Ta2CN2 (P-4m2) by r²SCAN => total magnetic moment per atom 0.00 μ_B/atom
KIrSeS (P3m1) by HSE06 => calculated smallest valence-to-conduction band separation at the same k-point 2.36 eV
FeMnO4 (Cmmm) by r²SCAN (remark: the magnetic order is undecided) => total magnetic moment per atom 0.17 μ_B/atom
Cu6Se5 (R-3m) by a learned potential, on a structure that the potential relaxed and DFT didn't => volume of the MLFF-optimized structure without DFT optimization 17.85 Å³ per atom, E_f (MLIP energy and geometry, not DFT-relaxed) -0.053 eV atom⁻¹, MLP-predicted formation energy with respect to competing phases for a structure relaxed by the MLP only, without DFT 156 meV/atom
PbHgDy (P-62m) by r²SCAN => formation enthalpy -0.39 eV atom⁻¹
ZnRb6S4 (P63mc) by r²SCAN => electronic dielectric permittivity εel (r2SCAN meta-GGA) 3.49
Rb2TeBr4 (P4/mmm) by r2SCAN+rVV10 (remark: without LO-TO splitting) => ω_max(Γ) 167 cm⁻¹
Y3H4Cl2 (P-3m1), wavelength: 633, thickness: 10 by PBE => C* 6, solar absorptivity of a planar surface 66 %, VLT of a 10 nm film 56 %, hyperbolic bandwidth 0.31 eV
ZrSi (Fm-3m) by PBEsol => constant-volume pressure rise per kelvin at 300 K from DFT-PBEsol 2.45 MPa/K
Li2AgF3 (P-3m1) by r²SCAN => formation enthalpy -2.48 eV atom⁻¹
In5Ti2 (P4/mbm) by r²SCAN => maximum local moment m_max 0.81 μ_B, magnetisation μ0M 0.00 T, magnitude of the spin polarisation P at the Fermi energy 0.0 %, min(E_non-FM) − EFM -14 meV per magnetic atom
ZnHfP2 (P3m1) by r²SCAN => volume per atom 19.4 Å³ per atom
vanadium(II) sulfide (Pnma) by PBEsol => ρ_calc 5.30 g/cc, DOS at the Fermi level 0.93 per eV per atom; vs observed: VS (hexagonal, P63/mmc): density = 4.89 g/cm³ (theoretical density)
CsCuS2 (Cmcm) by HSE06 => calculated smallest valence-to-conduction band separation at the same k-point 1.80 eV
Rh2KAs2 (I4/mmm) by anisotropic Eliashberg theory in PBEsol => superconducting critical temperature Tc (anisotropic Migdal–Eliashberg) 0.0 K
InGeSe3 (R-3) by r2SCAN+rVV10 => volume per atom 25.5 Å³ per atom
CuBa2O2Br (R-3m) by optB86b-vdW => volume per atom 25.7 Å³ per atom; vs observed: volume = 25.94 Å³/atom (diffraction)
CuSi2P3 (Imm2) by HSE06+D3 => volume per atom 17.3 Å³ per atom
AlB2-type CaGa2 (P6/mmm) by r²SCAN => spin polarization P of the electric current (P < 0 for minority spin) 0.0 %, minimum directional plasma frequency 4.34 eV, highest Drude plasma frequency along any direction 4.56 eV, electron mean free path–resistivity product λρ_0 16.4 10⁻¹⁶ Ω m², minimum ρλ over the transport axes 15.9 10⁻¹⁶ Ω m², worst-axis ρλ product 16.6 10⁻¹⁶ Ω m²
3R-molybdenum sulfoselenide (R3m) by r2SCAN+D4 => electron density-of-states effective mass 2.77 m_e, closest approach in energy of the next band to the lowest conduction band in the vicinity of the CBM 0.74 eV, electron effective mass in the lightest direction 0.70 m_e, m*e along the heaviest axis 0.81 m_e, splitting between the lowest and next conduction bands at the conduction band minimum 0.88 eV, density of states effective mass of holes mdh 0.85 m_e
ThPtGe (F-43m) by r²SCAN => ρ_calc 11.80 g/cc, decomposition energy (negative if stable) 494 meV/atom, cohesion energy 5.86 eV atom⁻¹, DOS at the Fermi level 0.07 per eV per atom
lead metagermanate (R-3) by HSE06 => calculated smallest valence-to-conduction band separation at the same k-point 4.53 eV
Na3SBr (R3c) by PBEsol => ρ_calc 2.22 g/cc
α-aluminium oxide by r²SCAN => static k value 9.9; vs observed: static permittivity = 9.4 (hexagonal)